Simulation summary

Formula  Space group  Theory  Volume [Å³/atom]  measured
orthorhombic potassium vanadium fluoride KV2F7  Imma, #74  r2SCAN+U+rVV10  15  -
RbLiY2Te4  R-3m  r²SCAN  33  -
monoclinic iron silicide Fe3Si2  C2/m, #12  r²SCAN  10  -
orthorhombic potassium strontium tantalum oxide KSrTaO4  Cmcm, #63  r²SCAN  15  -
rhombohedral lead fluoride PbF3  R-3m, #166  r²SCAN  15  -
orthorhombic Ce4B2Cl5  Immm, #71  r²SCAN  26  -
tetragonal rubidium lithium copper sulfide Rb2LiCuS2  P-4m2, #115  r²SCAN  23  -
monoclinic LuY2O4I  C2/m, #12  HSE06  17  -
tetragonal Li-Y-Mg-Co compound LiY4MgCo4  P4/mbm, #127  r²SCAN  21  -
orthorhombic NaCrON  Pna21, #33  r²SCAN  13  -
monoclinic manganese vanadium oxide MnVO4  C2/m, #12  r2SCAN+U+rVV10  12  -
orthorhombic potassium iron fluoride KFeF4  Pmm2, #25  HSE06  16  KFeF4 (Pmn21): volume 15.11 Å³/atom (diffraction)